Simulation summary

SnO2 (P6422); PBE; atomic volume: 23.3 Å³ per atom [expt.: SnO2 (P42/mnm): volume = 11.91 Å³/atom (diffraction)]
rock-salt CdS (Fm-3m), (001) surface, 8.1 Å film; LAK; ionization energy: 5.32 eV [expt.: CdS (P63mc): ionisation energy = 7.26 eV (photoemission)]
Ti8Mn4BeOs3 (Pm-3m); PET-OMat-S (machine-learned potential); E_form: -0.44 eV atom⁻¹
MoW3S8 (Imm2), neutral S vacancy (site 3 of 4), 24-atom cell, from the pure elements; PET-OMat-S+D3(BJ) (machine-learned potential); energy of formation: 3.47 eV
ordered In0.25Ga0.25Al0.5 (Pm); PET-OMat-S (machine-learned potential); E_form: 0.12 eV atom⁻¹
rock-salt TaC (Fm-3m), (110) slab, 12.6 Å thick layer; LDA; near-Fermi-level density of states (DOS, window half-width ≈ 0.2 eV): 0.404 states/eV per atom
Ru3Rh (P-6m2), neutral Rh on the Ru site (Rh_Ru) (next to 12 Ru), 36 atoms/cell; PBE; near-Fermi-level density of states (DOS, window half-width ≈ 0.4 eV): 0.961 states/eV per atom
ZrGe3Si2N8 (Imm2), Sn-for-Ge substitution (Sn_Ge) (6-fold site), 1/6 substitution; PBEsol (remark: doubtful: it includes the strain energy of another functional's geometry); substitutional energy: 1.01 eV
ordered In0.75Ga0.25As (P-43m), neutral In monovacancy (V_In), 32 atoms/cell; PBE (remark: doubtful); total magnetic moment per cell: 0.212 μ_B; largest single-site spin moment (m_max): 0.014 μ_B
orthorhombic MnP (Pnma), (001) slab, 11.7 Å thick layer; PBE; surface energy: 1.95 J/m²
ordered Ta0.5Nb0.5C (P-6m2), (11-20) slab, 6.1 Å thick layer; PBEsol (remark: doubtful: it includes the strain energy of another functional's geometry); surface energy: 2.81 J/m²
PdNiGe2 (Pmc21), (010) slab, 6.0 Å thick layer; optB88-vdW; calculated bandgap: 0.00 eV
tetragonal PbTiO3, neutral O monovacancy (V_O) (next to 1 Ti), 30 atoms/cell; PBEsol; average outward breathing displacement of the defect's nearest neighbours: 0.409 Å; max. displacement of host atoms: 0.541 Å
PtNi3Si4 (R3), neutral Si on the Pt site (Si_Pt), 32 atoms/cell; r2SCAN; average outward breathing displacement of the defect's nearest neighbours: 0.022 Å; max. displacement of host atoms: 0.336 Å
Zn5CdS2Se4 (R3); Stillinger-Weber (force field); B0: 77 GPa
AgAu (R-3m), In-for-Ag substitution (In_Ag), 1/16 substitution; optB88-vdW (remark: doubtful: it includes the strain energy of another functional's geometry); substitutional energy: -0.09 eV
FeCoB (Fmmm); r2SCAN+rVV10; near-Fermi-level density of states (DOS, window half-width ≈ 0.2 eV): 0.538 states/eV per atom; spin polarisation of the electronic states near the Fermi level: -53.22 %; largest single-site spin moment (m_max): 2.342 μ_B
W, (110) surface slab, approximately 9 Å thick, with Mo on the outermost W sites; LDA+SOC; near-Fermi-level density of states (DOS, window half-width ≈ 0.2 eV): 0.897 states/eV per atom
SnSiO4 (Cmmm); HSE06@PBE; calculated bandgap: 4.04 eV
ordered Mg0.5Zn0.5O (Cm), neutral Zn monovacancy (V_Zn) (site 2 of 3), 36 atoms/cell; PBEsol; calculated maximum bandgap in the neighbourhood of the Fermi energy: 1.977 eV; calculated gap between the highest occupied and lowest unoccupied levels: 0.000 eV [expt.: Mg0.5Zn0.5O (alloy): band gap = 4.5 eV (film)]
rutile MoO2 (P42/mnm), (100) slab, 4.6 Å thick layer; PBE; net spin moment: 0.38 μB per atom
Sc3RuC4 (Immm); PBEsol; atomic volume: 11.2 Å³ per atom [expt.: volume = 11.51 Å³/atom (293 K, diffraction)]
InGaAlN3 (Cm); PBEsol; lowest ω_opt(Γ) (< 0 if imaginary): 130.1 cm⁻¹; ε∞ (isotropic average): 6.134
ordered Si0.25Ge0.75O2 (Immm); PBE (remark: doubtful: it includes the strain energy of another functional's geometry); E_form: -1.70 eV atom⁻¹